First-principles data

* cubic zirconium carbide: r2SCAN+D4 isotropic shear modulus 174 GPa, isotropic Young's modulus 417 GPa, isotropic Poisson's ratio 0.201, elastic constant C11 480 GPa, elastic constant C12 109 GPa, elastic constant C13 109 GPa [expt.: shear modulus 166 GPa (isotropic average), Young's modulus 407 GPa (cubic, polycrystal, 293 K), Poisson's ratio 0.196 (cubic, 293 K, polycrystal average from single-crystal data), C11 472 GPa (cubic, single crystal, 298 K), C12 99 GPa (rock salt, single crystal)]
* Rh2TiSn intermetallic in I4/mmm, #139: r2SCAN lattice constant a 4.123 Å
* HoFeO3 in Pnma: PBEsol (remark: 4f moments left out) spin moment of Fe 3.42 μB [expt.: ordered moment 4.6 μB (for Fe, neutron diffraction)]
* L21 Ni2NbAl: revPBE magnetic moment 0.00 μB/atom
* vanadium(III) oxychloride (VOCl) in Pmmn, #59: r2SCAN lattice constant a 3.305 Å, lattice constant b 3.755 Å, lattice constant c 8.214 Å [expt.: a = 3.3, b = 3.78, c = 7.91 Å (diffraction, on the paper's own axes)]
* Pb4FeSb6S14 in P21/c: revPBE (remark: it relaxed far from the starting structure) formation energy -0.30 eV/atom
* celestine (strontium sulfate) in Pnma, #62: r2SCAN0 lattice constant a 8.312 Å, lattice constant b 5.337 Å, lattice constant c 6.847 Å [expt.: a = 8.354, b = 5.346, c = 6.867 Å (single crystal, single-crystal X-ray diffraction, on the paper's own axes)]
* CsYCdSe3 (cesium yttrium cadmium selenide) in Cmcm, #63: rev-vdW-DF2 formation energy -1.41 eV/atom
* dolomite CaMg(CO3)2 in R-3: PBE0 lattice constant a 4.808 Å, lattice constant c 16.078 Å [expt.: a = 4.806, c = 16.006 Å (diffraction)]
* normal spinel magnesium aluminate: PBE0 lattice constant a 8.077 Å [expt.: a = 8.086 Å (spinel)]
* 3C-silicon carbide in F-43m, #216, on the r2SCAN structure: r2SCAN with independent particles and r2SCAN's gap, at 589 nm refractive index 2.64, birefringence 0.000 [expt.: refractive index 2.55 (300 K); SiC (phase not stated): size of the birefringence 0.043 (single crystal, at 589 nm)]
* B1 chromium nitride, on the r2SCAN structure: LC-ωPBE calculated least direct gap 6.26 eV
* Heusler Rh2MnSn in Fm-3m: HSE06, corrected for spin-orbit coupling formation energy -0.81 eV/atom
* cesium hydroxide (CsOH) in Cmc21, #36: RPBE volume 27.9 Å³/atom
* wolframite-type MgWO4 in P2/c: HSEsol lattice constant a 4.661 Å, lattice constant b 5.635 Å, lattice constant c 4.886 Å, cell angle β 90.60 degrees [expt.: a = 4.689, b = 5.675, c = 4.929 Å (on the paper's own axes)]
* chalcopyrite AgFeSe2 in I-42d, #122: vdW-DF-cx volume 23.0 Å³/atom
* half-Heusler ZrCoSb: rVV10 longitudinal speed of sound 5.42 km/s, transverse speed of sound 3.09 km/s, Debye temperature 379 K [expt.: longitudinal speed of sound 5.545 km/s (polycrystal, 96% dense, ultrasonic pulse-echo), transverse speed of sound 3.12 km/s (give or take 0.22, at room temperature, by ultrasonic pulse-echo, on a polycrystal), Debye temperature 399 K (from elastic constants, from measured speeds of sound)]
* defect stannite HgIn2Te4: B3LYP volume 38.8 Å³/atom [expt.: HgIn2Te4 (I-4): volume 33.81 Å³/atom (diffraction)]
* EuF3 in Pnma: r2SCANh calculated band gap 3.17 eV
* scheelite-type CaMoO4 in I41/a: PBE+U calculated least direct gap 3.44 eV [expt.: band gap 3.87 eV (powder, optical band gap)]
* ThO2 in Fm-3m: HSE06+D3 calculated band gap 6.15 eV [expt.: band gap 5.75 eV]
* alpha-antimony tetroxide: vdW-DF2 formation energy -1.43 eV/atom [expt.: formation enthalpy -214 kcal/mol for Sb2O4 (orthorhombic, 298 K)]
* AgAuTe4 (silver gold telluride) in P2/c, #13: vdW-DF2, Reuss's bound, as under hydrostatic pressure bulk modulus 23 GPa [expt.: bulk modulus 41.1 GPa (low-pressure monoclinic P2/c, single crystal, 300 K, high-pressure XRD)]
* BaIn2O4 (barium indium oxide) in P21/c, #14, on the r2SCAN structure: G0W0@r2SCAN calculated band gap 3.09 eV [expt.: band gap 2.8 eV (monoclinic, powder, diffuse reflectance)]